Simulation summary

DFT (PBEsol) run on Au2CoSn (Fm-3m) (remark: not the ground state) finished: atomic volume = 16.7 Å³/atom
GFN1-xTB (tight binding) run on ordered Ge0.7Si0.3 (R3m), under 2 GPa finished: atomic volume = 23.0 Å³/atom
DFT (PBEsol) run on YScIn2N4 (P2/m), +1% uniaxial strain along [100] finished: atomic volume = 12.6 Å³/atom
DFT (PBE) run on ordered Ta1.5Nb0.5O5 (P4mm) finished: atomic volume = 19.2 Å³/atom
PET-OMAD-S (machine-learned potential) run on Hf2ZrMoN4 (P3m1), +2.4% uniaxial strain along [11-20] finished: atomic volume = 11.5 Å³/atom
DFT-LDA run on ordered In0.5Ga1.5O3 (R3), (0001) biaxial strain, ε = +3% finished: atomic volume = 10.5 Å³/atom
DFT (PBEsol) run on L12 LaSn3 finished: atomic volume = 26.4 Å³/atom [measured: volume = 27.34 Å³/atom (diffraction)]
PET-MAD-S 1.6 (machine-learned potential) run on KCaCO3F (P-6m2), -1% biaxial strain in the (0001) plane finished: atomic volume = 14.0 Å³/atom [measured: unstrained KCaCO3F (P-6m2): volume = 14.34 Å³/atom (295 K, diffraction)]
CHGNet 0.3.0 (machine-learned potential) run on VWO5 (I4mm) finished: atomic volume = 17.4 Å³/atom
SevenNet-0 (machine-learned potential) run on Nb7Ni6 μ phase finished: atomic volume = 14.7 Å³/atom
PET-MAD-S 1.6 (machine-learned potential) run on Tl2TeCl6 (Fm-3m), +2% uniaxial strain parallel to [001] finished: atomic volume = 29.1 Å³/atom [measured: unstrained Tl2TeCl6 (Fm-3m): volume = 28.68 Å³/atom (diffraction)]
DFT (PBE) run on CaNi2Ga9 (P6/mmm) finished: atomic volume = 17.9 Å³/atom
PET-OMAD-S (machine-learned potential) run on TiMoCoAu (P4mm), (001) biaxial strain, ε = -1.6% finished: atomic volume = 14.2 Å³/atom
EAM (force field) run on TiCoCu2 (P4mm), +1.5% biaxial strain in the (001) plane (remark: doubtful: it relaxed to a cell whose proportions differ from the given one's by over 8%) finished: atomic volume = 13.3 Å³/atom
DFT (PBE) run on M'-type YTaO4, (010) biaxial strain, ε = +2% finished: atomic volume = 12.8 Å³/atom [measured: unstrained YTaO4 (P2/c): volume = 12.25 Å³/atom (diffraction)]
DFT (PBEsol) run on TaNbRu5Pt (Pmm2) finished: atomic volume = 14.5 Å³/atom
optB88-vdW run on ordered Mo0.75W0.25S2 (P-6m2) finished: atomic volume = 18.4 Å³/atom
DFT-LDA run on GeO (Cmce) finished: atomic volume = 13.7 Å³/atom
PET-OMat-S (machine-learned potential) run on AuCdSb (F-43m) finished: atomic volume = 25.1 Å³/atom
DFT (PBE) run on W2MoO9 (P4/mmm) finished: atomic volume = 14.0 Å³/atom
PET-MAD-S 1.6 (machine-learned potential) run on Ta2O5 (C2/m), +0.8% uniaxial strain parallel to [010] finished: atomic volume = 17.2 Å³/atom [measured: unstrained Ta2O5 (Pmmm): volume = 12.73 Å³/atom (diffraction)]
PET-MAD-S 1.6 (machine-learned potential) run on GeSi2 (Cm), -1% uniaxial strain parallel to [100] finished: atomic volume = 20.9 Å³/atom
PET-OMat-S (machine-learned potential) run on Nb2CN (P4/mmm), +3% uniaxial strain parallel to [100] finished: atomic volume = 11.4 Å³/atom
DFT-LDA run on HgBi2TiO6 (P4mm), at 4 GPa finished: atomic volume = 13.8 Å³/atom
DFT (PBEsol) run on BeS2 (Cccm) finished: atomic volume = 20.6 Å³/atom
MACE-MPA-0 (machine-learned potential) run on TaSbO5 (I4mm), under 10 GPa finished: atomic volume = 17.5 Å³/atom
DFT (PBEsol) run on NaBaCeAsO6 (F-43m) finished: atomic volume = 13.4 Å³/atom
PET-OMat-S (machine-learned potential) run on CaCo4O8 (R-3m) finished: atomic volume = 11.7 Å³/atom
PET-OMat-S (machine-learned potential) run on InAlAsSb (Pmm2) finished: atomic volume = 29.7 Å³/atom
DFT (PBE) run on Mn2GaAlSn2 (P4mm), spins alternating (001) planes finished: atomic volume = 17.9 Å³/atom
r2SCAN meta-GGA run on HgS (P63/mmc) finished: atomic volume = 21.7 Å³/atom [measured: HgS (F-43m): volume = 25.05 Å³/atom (diffraction)]
MACE-MPA-0 (machine-learned potential) run on MnP-type NiSi finished: atomic volume = 12.1 Å³/atom [measured: volume = 12.10 Å³/atom (diffraction)]